## tetrataenite (NiFe), (001) in-plane biaxial strain of -2%
PBEsol results
net moment: 1.5 μB/atom
experiment: unstrained NiFe (alloy, Fm-3m): saturation moment per atom = 1.64 μB (magnetic induction)

## tetragonal SnRuBa2O6 [P4/mmm, no. 123]
PBEsol results
remark: doubtful
net moment: 0.0 μB/atom

## Sr3VMnO8 [R3m]
LDA+U results
net moment: 0.2 μB/atom

## Co2PdPtNi2 [P3m1], -1.6% uniaxial strain along [0001]
r²SCAN+rVV10 results
net moment: 1.0 μB/atom

## orthorhombic NiPd2Co2Fe5 [Amm2, no. 38]
PBEsol results
net moment: 1.9 μB/atom

## Ba2TiRuO6 [P4/mmm]
TPSS results
net moment: 0.1 μB/atom

## orthorhombic TaVO4 [Cmmm, no. 65], at p = 10 GPa
PBEsol results
net moment: 0.3 μB/atom

## monoclinic VInP2Cl2 [Pm, no. 6], under biaxial strain of +1% in the (100) plane, other dimensions fixed
LDA results
net moment: 0.3 μB/atom

## orthorhombic AlFeAg2F7 [Imma, no. 74]
PBE+U results
net moment: 0.0 μB/atom

## monoclinic NiMnBi2O6 [P21/c, no. 14]
PBE+U results
net moment: 0.5 μB/atom
experiment: NiMnBi2O6 (monoclinic double perovskite, C2): saturation moment per atom = 0.41 μB (ceramic, 5 K, magnetic hysteresis loop)

## orthorhombic VTiCoO4 [Imma, no. 74]
r2SCAN results
net moment: 0.0 μB/atom

## monoclinic Ni5Li2Na6O10 [Cm, no. 8]
r2SCAN results
net moment: 0.1 μB/atom

## Co2PtPd [Cmmm]
PBEsol results
net moment: 1.2 μB/atom

## monoclinic TaGdO4 [P2/c, no. 13], (100) in-plane biaxial strain of +1.5%
PBEsol results
net moment: 1.2 μB/atom
experiment: unstrained TaGdO4 (C2/c): saturation moment per atom = 1.147 μB (powder, saturating magnetisation at 2 K and 9 T)

## orthorhombic NiMnGe
PBE results
net moment: 1.0 μB/atom

## Zr2FeBiTe2 [P-4m2], +3% biaxial strain in the (001) plane, other dimensions held
PBEsol results
net moment: 0.4 μB/atom

## monoclinic Ru2CoP2O10 [P21/c, no. 14]
PBE+U results
net moment: 0.0 μB/atom

## hexagonal Co3FeTiSc [P63/mmc, no. 194]
PBE results
net moment: 0.6 μB/atom

## fcc Co
PBE results
net moment: 1.7 μB/atom
experiment: saturation moment per atom = 1.74 μB (fcc, saturation magnetization)

## CaV4Sb12 [Im-3]
PBE results
net moment: 0.5 μB/atom

## cubic AlCuCo [F-43m, no. 216], (111) in-plane biaxial strain of +1%
PBEsol results
net moment: 0.2 μB/atom

## Co2Pd [P-3m1], -0.75% biaxial strain in the (0001) plane
LDA results
net moment: 1.2 μB/atom

## La3FeAl2O9 [P4/mmm], at 12 GPa
PBEsol results
remark: doubtful: the k-mesh, or the interpolation on it, may be too coarse
net moment: 0.1 μB/atom

## rhombohedral Pt3Fe2 [R-3m, no. 166], under biaxial strain of -1.5% in the (0001) plane, other dimensions fixed
optB88-vdW results
net moment: 1.1 μB/atom